Ag5InSn (C2/c)
functional: r²SCAN
average volume per atom: 19.2 A^3/atom

C4H7AsO2S2 (Fdd2)
functional: r2SCAN+rVV10
average volume per atom: 10.4 A^3/atom
observed: volume 10.78 Å³/atom (122 K, diffraction)

RaPb5Br12 (C2/m)
functional: r2SCAN+rVV10
Bader volume averaged over Ra sites: 32.5 Å^3
Bader volume averaged over Pb sites: 25.8 Å^3
Bader volume averaged over Br sites: 40.2 Å^3

lithium thallium plutonium sulfide LiTl<sub>3</sub>Pu<sub>2</sub>S<sub>6</sub> (#12)
functional: r2SCAN+rVV10
electron density-of-states effective mass: 9.8 m0
conduction-band effective DOS at 300 K: 7.7e+20 cm^-3
separation between the lowest conduction band and the next one of the same spin: 0.03 eV
valence-band hole effective mass: 1.7 m0
hole density-of-states effective mass: 2.5 m0
effective density of states in the valence band at 300 K: 1e+20 cm^-3

lithium actinium titanium oxide LiAc<sub>4</sub>Ti<sub>3</sub>O<sub>12</sub> (#2)
functional: r2SCAN+U
highest spin moment in any atom-centred sphere: 0.62 μ_B

Sr<sub>2</sub>PdSn<sub>2</sub> intermetallic (#12)
functional: r²SCAN
dip position in the reflection spectrum: 720 nm
reflectance R(λ<sub>dip</sub>): 43 %

lanthanum yttrium sulfide (LaYS<sub>3</sub>) (#11)
functional: r²SCAN
single-crystal elastic constant C11: 124 GPa
single-crystal elastic constant C12: 49.6 GPa
single-crystal elastic constant C13: 51.6 GPa
single-crystal elastic constant C22: 146 GPa
single-crystal elastic constant C23: 52.8 GPa
single-crystal elastic constant C33: 123 GPa

NaH<sub>2</sub>PO<sub>4</sub>·2H<sub>2</sub>O (#19)
functional: r²SCAN
single-crystal elastic constant C11: 29.5 GPa
single-crystal elastic constant C12: 15.3 GPa
single-crystal elastic constant C13: 23.2 GPa
single-crystal elastic constant C22: 46.6 GPa
single-crystal elastic constant C23: 25.3 GPa
single-crystal elastic constant C33: 58.3 GPa